Calculated properties

| compound | symmetry | system | measured | functional | remark | cell volume per atom [Å3/atom] |
|---|---|---|---|---|---|---|
| hexagonal Ti<sub>6</sub>AlSb | P-6m2 | at p = 7.5 GPa | - | DFT (PBE) | - | 16 |
| cubic WMoO<sub>6</sub> | Fm-3m | [111] axis strained uniaxially by +0.5% | - | PET-OMat-S (machine-learned potential) | - | 14 |
| hexagonal Cd<sub>4</sub>HgSe<sub>5</sub> | P6<sub>3</sub>mc | - | - | DFT-LDA | - | 28 |
| orthorhombic PdZnAl<sub>6</sub> | Pmmm | [100] axis strained uniaxially by -1% | - | DFT (PBEsol) | - | 15 |
| tetragonal HfNbO₄ | P4̄m2, No. 115 | under an applied pressure of 15 GPa | - | DFT (PBEsol) | - | 10 |
| orthorhombic MoCr<sub>3</sub>O<sub>8</sub> | Cmmm | - | - | SevenNet-0 (machine-learned potential) | - | 11 |
| L12 Fe3Pt | Pm-3m | - | volume = 12.97 Å³/atom (diffraction) | DFT (PBEsol) | - | 12 |
| PbZnS2 | P3m1 | - | - | DFT-LDA | - | 20 |
| orthorhombic Pt<sub>2</sub>AgZn | Pmmm | - | - | DFT (PBEsol) | - | 15 |
| trigonal Sn<sub>2</sub>ZrTe<sub>3</sub>S<sub>2</sub>Se | P3m1 | - | - | PBE+D3(BJ) | - | 27 |
| orthorhombic PbZrO<sub>3</sub> | Amm2 | (001) in-plane biaxial strain of +1% | unstrained PbZrO3 (Amm2): volume = 14.36 Å³/atom (diffraction) | DFT (PBEsol) | - | 15 |
| tetragonal In<sub>4</sub>Cl<sub>3</sub>Br | P4/mmm | - | - | PET-MAD-S 1.6 (machine-learned potential) | - | 29 |
| Zn4SSe2Te | P3m1 | - | - | DFT (PBE) | - | 24 |
| TiRuO4 | Cmmm | +1.5% biaxial strain in the (100) plane | - | DFT (PBE) | - | 11 |
| Ta3Nb3Ru2C4 | P-3m1 | - | - | DFT (PBE) | - | 13 |
| rocksalt MnO | - | - | volume = 10.98 Å³/atom (diffraction) | DFT (PBEsol) | not the ground state | 10 |
| cubic InCrF<sub>4</sub> | P-43m | - | - | DFT (PBEsol) | - | 20 |
| LaYO3 | P3m1 | -1.2% biaxial strain in the (11-20) plane | - | CHGNet 0.3.0+D3(BJ) (machine-learned potential) | - | 15 |
| monoclinic Zr<sub>4</sub>Ti<sub>3</sub>N<sub>7</sub> | C2/m | (001) in-plane biaxial strain of -1% | - | DFT (PBEsol) | - | 11 |
| tetragonal BaCaTi<sub>2</sub>O<sub>6</sub> | P4/mmm | [110] axis strained uniaxially by -1.6% | - | DFT (PBE) | - | 12 |
| InAl3N4 | P3m1 | at 4 GPa | - | PET-OMat-S (machine-learned potential) | - | 12 |
| InAlPSb | R3m | - | - | DFT (PBE) | - | 28 |
| Janus SnSSe | - | [11-20] axis strained uniaxially by +2.4% | - | PBEsol+D3 | - | 24 |
| tetragonal In<sub>5</sub>Sc<sub>3</sub>N<sub>8</sub> | P-4 | - | - | SevenNet-l3i5 (machine-learned potential) | - | 15 |
| trigonal Zn<sub>2</sub>STe | P3m1 | (11-20) in-plane biaxial strain of -1.5% | - | Stillinger-Weber (force field) | - | 24 |
| orthorhombic TiMo<sub>2</sub>Co<sub>2</sub>Si<sub>3</sub> | Cmcm | at p = 6 GPa | - | DFT (PBEsol) | - | 13 |
| RbLiTa2O6 | R32 | - | - | DFT (PBEsol) | - | 12 |
| η2-AlCu | - | (100) in-plane biaxial strain of +2.4% | unstrained AlCu (C2/m): volume = 14.03 Å³/atom (diffraction) | DFT (PBE) | - | 15 |
| monoclinic Sn<sub>3</sub>Si<sub>3</sub>C<sub>4</sub>Ge<sub>2</sub> | Cm | (001) in-plane biaxial strain of +1% | - | PET-OMAD-S (machine-learned potential) | - | 16 |
| rhombohedral Mg<sub>2</sub>Zn<sub>3</sub>S<sub>5</sub> | R3m | (0001) in-plane biaxial strain of +3% | - | PET-MAD-S 1.6+D3(BJ) (machine-learned potential) | - | 21 |
| orthorhombic BiNbSe<sub>4</sub> | Cmmm | - | - | DFT (PBE) | - | 29 |
| SnSiO4 | P21 | - | - | DFT (PBE) | - | 17 |